Compound & Space group & Functional & Result & lab value \\
\hline
Cr3SCl7 & P3m1 & r2SCAN+U+rVV10 & site moments (Cr) 2.79 μB; site moments (S) -0.18 μB & - \\
SrCr(PO₄)₂ & C2/m & r2SCAN+U & site moments (Cr) 1.78 μB & - \\
CoPd₃ & Imm2 & r2SCAN & site moments (Co) 2.33 μB & CoPd3 (alloy, Fm-3m): ordered moment 2 μB (for Co, neutron diffuse scattering) \\
KPuTeS & R3m & r2SCAN+rVV10 & site moments (Pu) 4.79 μB; site moments (Te) -0.08 μB; site moments (S) -0.06 μB & - \\
GdY₇O₁₂ & I2₁2₁2₁ & r2SCAN & site moments (Gd) 6.85 μB & - \\
Rb3Co2Br8 & R-3m & r2SCAN+U+rVV10 & site moments (Co) 2.49 μB & - \\
Rb₆MnI₈ & R-3 & r2SCAN+U+rVV10 & site moments (Mn) 4.67 μB & - \\
Rh₂CuZn & P4/mmm & r2SCAN & site moments (Rh) 0.40 μB; site moments (Cu) 0.20 μB & - \\
Ba4AgZn & P4/mmm & r2SCAN+rVV10 & site moments (Ag) 0.05 μB; site moments (Zn) 0.07 μB & - \\
Mo₂Co₃Ir₃ & P-6m2 & r2SCAN & site moments (Co) 1.51 μB; site moments (Ir) 0.03 μB & - \\
NiIr₆Ga₅ & Immm & r2SCAN & site moments (Ni) 1.04 μB & - \\
Fe₅Pt & P4/mmm & r2SCAN & site moments (Pt) 0.56 μB & - \\